Simulation summary

We ran vdW-DF-cx on Ga<sub>5</sub>HfMn<sub>2</sub> [No. 139] (FM) and found that its density of states within about 0.4 eV of the Fermi level is 0.435 states/eV per atom, its spin polarisation near the Fermi level is -9.52 % and its largest spin moment on one atom is 2.551 μB.
When C<sub>6</sub>H<sub>8</sub>N<sub>8</sub>O<sub>8</sub> [No. 12] (at p = 1.5 GPa) is calculated with DFT (LDA), the computed band gap is 1.01 eV.
When C13H6Cl2N3O2 [P21/c] (-1.5% biaxial strain in the (001) plane) is calculated with HSE06+D3, the volume is 11.9 Å³/atom. In experiments on unstrained C13H6Cl2N3O2 (P21/c), the volume is 12.42 Å³/atom (293 K, diffraction).
When Al<sub>2</sub>La<sub>6</sub>O [No. 225] is calculated with DFT (PBEsol), the density is 6.146 g/cm³, the mean distance to the nearest neighbour is 2.705 Å, the lattice constant a is 9.921 Å and the mean distance from the La site to its first shell of neighbours is 2.475 Å.
We ran SevenNet-0 (machine-learned potential) on CrCu2ZnN [P4/mmm] and found that its bulk modulus is 149 GPa.
When Ba<sub>3</sub>Lu<sub>2</sub>Se<sub>6</sub> [No. 139] is calculated with DFT (r2SCAN), the mean electron mass is 0.84 m_e.
We ran DFT (PBEsol) on AgAl<sub>4</sub>NiPtRu [No. 47] and found that its energy of formation is -0.62 eV/atom.
We ran hybrid DFT (HSE06) on CdSeTe<sub>3</sub>Zn<sub>3</sub> [No. 38] and found that its computed smallest direct gap is 1.179 eV.
When N<sub>3</sub>NbTaV [No. 156] is calculated with DFT (r2SCAN), the energy of formation is -1.09 eV/atom.
When LuNiP<sub>2</sub> [No. 129] is calculated with DFT (PBEsol), the energy of formation is -1.04 eV/atom.
We ran DFT (PBEsol) on AlLiNbRh [No. 216] and found that its volume is 14.1 Å³/atom.
We ran hybrid DFT (HSE06) on GeLiNaO<sub>6</sub>Te [No. 146] and found that its lattice constant a is 5.058 Å, its lattice constant c is 16.00 Å, its density is 4.582 g/cm³, its mean distance to the nearest neighbour is 1.939 Å, its shortest distance from Li to its first shell of neighbours is 1.936 Å and its longest distance from Li to its first shell of neighbours is 1.936 Å.
When Ag<sub>4</sub>O<sub>4</sub>S<sub>4</sub>SbY<sub>3</sub> [No. 107] is calculated with DFT (PBEsol), the computed band gap is 1.48 eV.
We ran PET-MAD-S 1.6 (machine-learned potential) on CaNbO<sub>6</sub>RaSc [No. 216] and found that its volume is 13.7 Å³/atom.
When OTi<sub>6</sub> [No. 163] ((0001) in-plane biaxial strain of -2%) is calculated with DFT (PBEsol), the density of states within about 0.4 eV of the Fermi level is 0.812 states/eV per atom, the energy relative to the unstrained cell is 11.16 meV/atom and the mean in-plane stress, positive in tension is -6.072 GPa.
When HfSe<sub>6</sub>SnTa [No. 8] (at p = 3 GPa) is calculated with HSE06+D3(BJ), the density of states within about 0.2 eV of the Fermi level is 0.151 states/eV per atom.